Calculated properties

PET-OMat-S (machine-learned potential) gives HfSnS4 (Imma) a bulk modulus of 37 GPa. DFT (PBE) predicts that Pb substituting for Al in MgScAlO4 (R3m) (1 in 4) has a substitution energy of 7.4 eV. Experimentally, bulk MgTa2O6 (P42/mnm) has a band gap of 4.28 eV (absorption edge in optical transmission). HSE06@PBE predicts that the (001) surface of MgTa2O6 (P42/mnm) (9.2 Å film) has a computed smallest direct gap of 4.595 eV. DFT (PBE) predicts that Pd5AuAl9 (P31m) (far pair) has a density of states within about 0.4 eV of the Fermi level of 0.226 states/eV per atom and an interaction energy of the pair (negative for attraction) of 0.064 eV. HSE06@PBE gives the (010) surface of marcasite-type RuTe2 (Pnnm) (6.4 Å film) a computed smallest direct gap of 0.469 eV. GFN1-xTB (tight binding) predicts that Al4AsP3 (P-43m) has a longitudinal speed of sound in a polycrystal of 6.615 km/s, a transverse speed of sound in a polycrystal of 3.633 km/s and an elastic Debye temperature of 434.2 K. PBE+D3 gives Sn2GeSiC2N8 (Pm) (remark: doubtful: it includes the strain energy of another functional's geometry) an energy of mixing from Sn2GeSi3N8 and Sn2GeC3N8 in the Pm structure of 18.61 meV/atom. DFT (PBE) predicts that the (0001) surface of alpha-quartz GeO2 (P3121) (9.6 Å film) has a mean distance to the nearest neighbour of 1.757 Å, a distance between the film's outermost nuclei of 7.150 Å and a shortest distance between two atoms of 1.749 Å. DFT (PBE) predicts that the (010) surface of NbVP2 (Imm2) (9.9 Å film) has a density of states within about 0.2 eV of the Fermi level of 0.702 states/eV per atom. HSE06@PBE predicts that a neutral tin antisite on the germanium site (site 4 of 4) in SnSi5Ge6 (Pmm2) (24-atom cell) has a computed widest gap near the Fermi level of 0.789 eV and a computed gap between filled and empty levels of 0.789 eV. DFT (PBE) gives a (110)-oriented Mn2GaAl surface (Pmmm) (13.0 Å film) (remark: doubtful) a density of states at the Fermi level of 0.656 states/eV per atom and a spin polarisation near the Fermi level of -49.11 %. DFT (PBEsol) predicts that a (110)-oriented Ga2Cu surface (Fm-3m) (4.1 Å film) has a surface energy of 1.0 J/m².